Si2CGe [P-4m2], -1.5% uniaxial strain along [100], other dimensions held by GFN1-xTB (tight binding) (remark: without LO-TO splitting) => highest Γ-point phonon frequency 553 cm⁻¹
Cd3Zn5S6Se2 [P3m1, trigonal] by WC => calculated band-gap energy 0.7 eV
CaY3 [P4/mmm, tetragonal] by PET-OMat-S (machine-learned potential) => average volume per atom 35 Å³ per atom
Sn3GeO8 [Immm, orthorhombic] by DFT-PBEsol => largest normal-mode wavenumber at the simulation cell's Brillouin-zone center 768.5 cm⁻¹, formation energy referenced to the P42/mnm phases of GeO2 and SnO2 31.18 meV/atom
SnSi7 [I-42m], at 1 GPa by DFT-r2SCAN => lattice constant a 5.556 Å, cell parameter along the c axis 11.09 Å, crystallographic density D_x 3.058 g/cm3, average nearest-neighbour interatomic distance 2.373 Å, minimum distance from Sn to its nearest neighbors 2.551 Å, d_max from Sn to its first coordination shell 2.551 Å
Sc2Au2CuAg [I4/mmm] by DFT-r2SCAN => N(E) within ~0.4 eV of E_F 0.345 states/eV per atom
Al2PAsO8 [Cmmm, orthorhombic] by SevenNet-l3i5 (machine-learned potential) => average volume per atom 9 Å³ per atom
InAl2B2N5 [Imm2, orthorhombic] by optPBE-vdW => enthalpy of formation -0.8 eV/atom
BaHfSb2O8 [P-3m1, trigonal] by DFT-r2SCAN (remark: doubtful) => hole effective mass m_h* harmonically averaged over directions 2.662 m₀
B19 VPt by DFT-r2SCAN => average volume per atom 14 Å³ per atom; vs measured: VPt (P4/mmm): volume = 14.08 Å³/atom (diffraction)
HfTi2O [Cmmm, orthorhombic] by DFT-PBEsol => bulk resistivity at room temperature 23 uOhm cm
BiCuO4 [Cmmm] by DFT-HSE06 => calculated band-gap energy 0.0 eV
Sr2PtCu [R3m, rhombohedral], in the unit cell of Sr2NiCu by DFT-PBEsol => N(E) within ~0.2 eV of E_F 0.726 states/eV per atom, mean Fermi velocity ⟨v_F⟩ 4.082 10⁵ m/s
SrMg2Sb2 [I4/mmm, tetragonal] by DFT-HSE06 => average volume per atom 29 Å³ per atom; vs measured: SrMg2Sb2 (P-3m1): volume = 29.96 Å³/atom (diffraction)
Pb2Sn2Se2TeS [Cm], -1.6% uniaxial strain along [010] by DFT-PBEsol (remark: doubtful: this method may have relaxed the cell to another structure than the given one; without LO-TO splitting) => highest Γ-point phonon frequency 171 cm⁻¹
SrPH [R3m, rhombohedral] by PET-OMat-S (machine-learned potential) => min. optical phonon freq. at Γ (imag. as negative) 144.8 cm⁻¹
Li2BaCaAs2 [P-3m1, trigonal] by DFT-PBEsol => enthalpy of formation -1.0 eV/atom
Tl2PdCl3Br [Amm2], -0.8% uniaxial strain along [001] by DFT-HSE06 => calculated E_g (direct) 2.645 eV
MgCd3SeTe3 [R3m, rhombohedral] by DFT-HSE06 => calculated band-gap energy 1.6 eV
Ti5W3 [P4/mmm, tetragonal] by PET-OMAD-S (machine-learned potential) => incompressibility 142 GPa
Y2Se3 [C2/m, monoclinic], (001) plane strained biaxially by -3% by DFT-HSE06 => min. optical phonon freq. at Γ (imag. as negative) 78.07 cm⁻¹
AuSbF6 [R-3, rhombohedral] by DFT-PBEsol => single-crystal elastic constant C11 4.37 GPa, single-crystal elastic constant C12 5.49 GPa, single-crystal elastic constant C13 6.39 GPa, single-crystal elastic constant C33 12.62 GPa, single-crystal elastic constant C44 -2.40 GPa
GeBi2Se4 [R-3m, rhombohedral], P = 0.5 GPa by GFN1-xTB (tight binding) => min. optical phonon freq. at Γ (imag. as negative) -184.4 cm⁻¹
VMo3N4 [P-6m2, hexagonal], under +1.2% shear between [0001] and [1-100] by DFT-HSE06 => N(E) within ~0.2 eV of E_F 0.285 states/eV per atom
Ca8N2P2TeSe [Amm2, orthorhombic] by DFT-r2SCAN => average volume per atom 23 Å³ per atom
CsHBrI [Pm, monoclinic] by DFT-HSE06 => calculated band-gap energy 4.9 eV
W2NiAl3 [R-3m] by AM05 => N(E) within ~0.4 eV of E_F 0.371 states/eV per atom
NiIn2 [I4/mcm, tetragonal] by DFT-r2SCAN => enthalpy of formation -0.1 eV/atom
rhombohedral LaGaO3 [R-3c], at 10 GPa by DFT-r2SCAN => lattice constant a 5.455 Å, cell parameter along the c axis 13.13 Å, crystallographic density D_x 7.557 g/cm3, average nearest-neighbour interatomic distance 2.036 Å, minimum distance from O to its nearest neighbors 1.945 Å, d_max from O to its first coordination shell 1.945 Å; vs measured: LaGaO3 (perovskite, Pnma) at ambient pressure: density = 7.208 g/cm³ (from unit-cell volume); LaGaO3 (trigonal, R-3c) at ambient pressure: a = 5.543, c = 13.437 Å
Hf3ZrCN3 [Pm-3m, cubic], (110) plane strained biaxially by -0.8% by DFT-PBEsol => N(E) within ~0.2 eV of E_F 0.272 states/eV per atom, E(ε) − E(0) 2.703 meV/atom, average in-plane stress (tensile positive) -4.665 GPa
Sr2Au3Ga [Pmm2] by MS0 => average volume per atom 25 Å³ per atom
LiIn3Sb2Te2 [P-4m2, tetragonal] by DFT-r2SCAN => calculated E_g (direct) 0.579 eV